Simulation summary

Calculations on Ni3CuAl2 in P-6m2, no. 187 with LDA yield a ΔEf of -0.44 eV per atom.

Calculations on Cs3La3Si2Br4 in Cc, no. 9 with PBE+D3(BJ) (remark: doubtful: it includes the strain energy of another functional's geometry) yield a ΔEf of -1.16 eV per atom.

Calculations on ZrTi6PtSi8 in Pm, no. 6 with PBEsol yield a ΔEf of -0.77 eV per atom.

Calculations on YFeSi in P4/nmm, no. 129 with PBE yield a ΔEf of -0.65 eV per atom.

Calculations on ordered TiPtSi0.5Ge0.5 in P-4m2, no. 115 with PBEsol yield a ΔEf of -0.94 eV per atom.

With PBE+U, we obtain for Eu3Ni6Al2 in Im-3m a ΔEf of -0.26 eV per atom.

Calculations on ordered BiSbSe0.5Te2.5 in Cm, no. 8 with r2SCAN+D3(BJ) (remark: doubtful: it includes the strain energy of another functional's geometry) yield a ΔEf of -0.22 eV per atom.

With MACE-MPA-0 (machine-learned potential), we obtain for ordered Mg0.25Zn0.75O in P-43m, no. 215 a ΔEf of -1.87 eV per atom.

With vdW-DF-cx, we obtain for PtCu2Al in Cmmm, no. 65 (remark: doubtful: it includes the strain energy of another functional's geometry) a ΔEf of -0.29 eV per atom.

With PBE+D3, we obtain for tetragonal silicon(IV) sulfide in I-42d, no. 122 a ΔEf of -0.72 eV per atom. When SiS2 (Ibam) is measured, the formation enthalpy is -250 kJ/mol (298 K, thermochemical tables).

With PET-MAD-S 1.6 (machine-learned potential), we obtain for Ga2Hf3C4P in R3m, no. 160 a ΔEf of -0.33 eV per atom.

Calculations on rhodium(IV) oxide (RhO2) in Fm-3m, no. 225 with PBE yield a ΔEf of -0.56 eV per atom. When RhO2 (P42/mnm) is measured, the formation enthalpy is -244.9 kJ/mol (powder, 298.15 K, solid-state EMF cell).

Calculations on Ir4Mn3Al in Im-3m, no. 229 with r2SCAN yield a ΔEf of -0.58 eV per atom.

With PET-OMAD-S (machine-learned potential), we obtain for InBAlN3 in Cm, no. 8 a ΔEf of -0.58 eV per atom.

With rev-vdW-DF2, we obtain for PdReSe2Te2 in Pm, no. 6 a ΔEf of -0.07 eV per atom.

With PBE, we obtain for WMoRuO9 in P4mm (remark: doubtful: it includes the strain energy of another functional's geometry) a ΔEf of -1.55 eV per atom.